First-principles data

crystal; symmetry; theory; result; experiment
B19 AuTi; -; HSE06 hybrid DFT; "mean density of states in a window of roughly ±0.2 eV centred on E_F 0.508 states/eV per atom; spin polarisation near the Fermi level -14.24 %; largest single-site spin moment (m_max) 1.120 μB"; ordered moment = 0.15 μB (orthorhombic Pmma, for Ti, neutron diffraction)
Au3P2; P-4m2; r2SCAN+SOC; mean density of states in a window of roughly ±0.2 eV centred on E_F 0.405 states/eV per atom; -
NbAl3; P63/mmc; r2SCAN meta-GGA; mean density of states in a window of roughly ±0.2 eV centred on E_F 0.460 states/eV per atom; -
Mo2TiNb; F-43m; mBEEF; "mean density of states in a window of roughly ±0.2 eV centred on E_F 1.033 states/eV per atom; Fermi velocity averaged over the Fermi surface 5.330 10⁵ m/s"; -
AlTa; P-6m2; r2SCAN+D3(BJ)-ATM; "mean density of states in a window of roughly ±0.2 eV centred on E_F 0.431 states/eV per atom; Fermi velocity averaged over the Fermi surface 6.383 10⁵ m/s; polarization-averaged intraband plasma energy 5.587 eV; in-plane Drude plasma frequency 6.406 eV; ω_p ∥ c 3.401 eV; ρ_0λ averaged over transport directions 11.29 10⁻¹⁶ Ω m²"; -
HfNbCN; P-6m2; DFT-LDA; mean density of states in a window of roughly ±0.2 eV centred on E_F 0.169 states/eV per atom; -
TiAuGa2; P4/mmm; DFT (PBEsol); "mean density of states in a window of roughly ±0.2 eV centred on E_F 0.467 states/eV per atom; Fermi velocity averaged over the Fermi surface 5.009 10⁵ m/s; G_Hill 53.66 GPa; E_VRH 142.0 GPa; c11 191.9 GPa; c12 113.3 GPa"; -
La2CuGeAl6; P4mm; DFT (PBEsol); "mean density of states in a window of roughly ±0.2 eV centred on E_F 0.438 states/eV per atom; G_Hill 36.51 GPa; E_VRH 95.24 GPa; c11 127.0 GPa; c12 47.22 GPa; c13 66.33 GPa"; -